Computed values

| crystal | symmetry | system | method | remark | result | measured |
|---|---|---|---|---|---|---|
| FeBi2F8(110) slab | C2/m | 11.5 Å thick layer | WC | doubtful: it includes the strain energy of another functional's geometry | surface energy γ 0.76 J m⁻² | - |
| Ti3MoSi4 | Cmc21 | - | DFT (PBEsol) | - | electronic density of states near the Fermi level (within about 0.4 eV) 0.589 states/eV per atom; modulus of rigidity (Hill average) 102.2 GPa; E_Hill 256.2 GPa; νH 0.254; speed of sound (longitudinal, polycrystalline) 7.782 km/s; polycrystalline transverse sound velocity 4.468 km/s | - |
| Ca2PbBr6 | - | neutral Ca vacancy in a sheet, 27-atom cell | r2SCAN+rVV10 | - | ionization potential 7.30 eV | - |
| silver aluminum selenide | P42/m | Si atom occupying an Al lattice site, sublattice concentration 1/8 | HSE06 hybrid DFT | - | calculated largest spacing between adjacent energy levels near the Fermi level 2.148 eV; calculated occupied-unoccupied gap 0.736 eV; total spin moment per cell 1 Bohr magnetons; largest single-site spin moment (m_max) 0.185 Bohr magnetons | undoped AgAlSe2 (I-42d): band gap 2.7 eV (powder, diffuse reflectance) |
| Zn4HgSeTe4 | P1 | - | Stillinger-Weber (force field) | - | bulk modulus B0 57 GPa | - |
| L12 VCo3 | - | As atom occupying a vanadium lattice site, sublattice concentration 1/8 | HSE06 hybrid DFT | - | electronic density of states near the Fermi level (within about 0.4 eV) 0.328 states/eV per atom | - |
| BaIrO5(001) slab | P-1 | 13.2 Å thick layer | DFT (PBEsol) | - | surface energy γ 0.40 J m⁻² | - |
| Zr2Ti2Se5Te3 | P1 | neutral vacancy on the Ti sublattice, 36-atom cell, μi = μi(pure element) | rVV10 | - | formation energy E_f 4.01 eV | - |
| L12 ScGa3 | Pm-3m | Cd substituting for Ga, 1 in 24 | r2SCAN meta-GGA | - | length of lattice vector a 4.088 Å; mean distance between the dopant and its 12 nearest neighbours 2.926 Å; relative change in mean atomic volume 0.721 % | - |
| KGaCr2O8 | C2/m | neutral vacancy on the Cr sublattice, simulation box of 36 atoms | r2SCAN meta-GGA | - | total spin moment per cell 2 Bohr magnetons; largest single-site spin moment (m_max) 0.846 Bohr magnetons | - |
| Mg3Sc4Al | P4/mmm | (110) surface, 9.9 Å film | r2SCAN meta-GGA | - | surface energy γ 1.25 J m⁻² | - |
| CrMoF6 | R-3 | neutral Mo on the Cr site, simulation box of 32 atoms | PBEsol+DMFT | - | highest long-lived on-site d-electron moment in the paramagnetic (PM) phase 2.937 Bohr magnetons; max. d-shell μ_inst 3.010 Bohr magnetons | - |